First-principles data

YSc2In3N6 (space group C2/m, monoclinic), (100) slab, 9.8 Å film | GGA-PBEsol | work function 4.38 eV
TiNbRu2, slab cut parallel to the (110) plane, about 9 Å thick, with Co for the outermost Ru | GGA-PBE | work function 4.08 eV
Pt2GeSi, (100) film, about 7 Å thick (on the ordered crystal's own axes), with Zr for the outermost Ge | GGA-PBEsol | work function 4.08 eV
CsCl-type RuSi (space group Pm-3m, cubic), (110) slab, 8.3 Å film | GGA-PBE | work function 4.89 eV
ordered W0.8Mo0.2 (space group C2/m, monoclinic), (100) slab, 12.9 Å film | GGA-PBEsol | work function 4.42 eV
hcp Cs, (0001) slab, 8.8 Å film | GGA-PBE | work function 2.07 eV [experiment: Cs (Im-3m): work function 1.9 eV (value at 0 K)]
3R-TaS2 (space group R3m, rhombohedral), two-dimensional crystal, 3 layers | rSCAN | work function 6.13 eV [experiment: TaS2 (P63/mmc): work function 5.6 eV]
HfPtSi (space group Pnma, orthorhombic), (010) slab, 3.9 Å film | GGA-PBE | work function 4.50 eV
Ta2Nb3WC6 (space group C2/m, monoclinic), (100) slab, 4.7 Å film | GGA-PBEsol | work function 4.19 eV
LaIn3 (space group Pm-3m, cubic), (111) slab, 11.1 Å film | GGA-PBE | work function 3.52 eV
L21 CrCo2Al, (110) slab, 4.0 Å film | GGA-PBEsol | work function 4.93 eV
L10 CoNi (space group P4/mmm, tetragonal), (110) slab, 10.3 Å film | LDA | work function 5.17 eV